Calculated properties

Calculations on K2Nb5O16Ta in P1 with r2SCAN (remark: without LO-TO splitting) yield a top zone-centre optical mode of 903 cm-1.
Calculations on SiC in P3m1 (-1.5% biaxial strain in the (11-20) plane) with BEEF-vdW (remark: without LO-TO splitting) yield a top zone-centre optical mode of 945 cm-1. Measurements on unstrained SiC (3-layer polytype, F-43m) find a highest zone-centre phonon of 795 cm⁻¹ (Raman).
With rVV10, we obtain for In4SSe2Te in Cm (ε_biax = -1.5% in the (100) plane) (remark: without LO-TO splitting) a top zone-centre optical mode of 253 cm-1.
With HSE06, we obtain for Nb in Fddd (remark: without LO-TO splitting) a top zone-centre optical mode of 224 cm-1.
Calculations on Br4HfI2Rb2 in C2/m (uniaxially strained by -2.4% along [010]) with r2SCAN (remark: without LO-TO splitting) yield a top zone-centre optical mode of 200 cm-1.
Calculations on LaPtZn in P-6m2 with PET-OMat-S (machine-learned potential) (remark: without LO-TO splitting) yield a top zone-centre optical mode of 189 cm-1.
Calculations on Co3Si in Pm-3m with AM05 (remark: without LO-TO splitting) yield a top zone-centre optical mode of 358 cm-1.
With PET-MAD-S 1.6 (machine-learned potential), we obtain for Bi2KNaZn2 in P4mm (remark: without LO-TO splitting) a top zone-centre optical mode of 164 cm-1.
Calculations on B2 ZnY in Pm-3m with LDA (remark: without LO-TO splitting) yield a top zone-centre optical mode of 148 cm-1.
Calculations on Cd4Co in I4/m (+1.5% biaxial strain in the (001) plane) with PET-OMat-S (machine-learned potential) (remark: without LO-TO splitting) yield a top zone-centre optical mode of 190 cm-1.
Calculations on Ga2YZn2 in I4/mmm (at p = 1.5 GPa) with SevenNet-l3i5 (machine-learned potential) (remark: without LO-TO splitting) yield a top zone-centre optical mode of 246 cm-1.
Calculations on Mg2S7Zn5 in R3m with r2SCAN (remark: without LO-TO splitting) yield a top zone-centre optical mode of 420 cm-1.